Calculated properties

crystal	symmetry	system	observed	functional	volume [Å³ per atom]
InB₂Sb₃	#44	-	-	DFT-PBE	23.2
ordered RbTa₀.₅Nb₀.₅O₃	#25	-	-	DFT-PBEsol	13.3
rock-salt GeS	#225	-	GeS (Pnma): volume = 20.54 Å³/atom (diffraction)	WC	19.4
α-NiS	-	-	volume = 13.60 Å³/atom (diffraction)	DFT (LDA)	12.4
GeSi4	R3m	-	-	GFN1-xTB (tight binding)	22.4
ZrCd3	Pm-3m	-	ZrCd3 (P4/mmm): volume = 20.99 Å³/atom (diffraction)	DFT-r2SCAN	21.1
WAg	#221	under 8 GPa pressure	-	DFT-PBE	16.0
Os₂Si₃	#60	+3% (001) biaxial strain	unstrained Os2Si3 (Pbcn): volume = 13.74 Å³/atom (diffraction)	DFT-PBEsol	14.5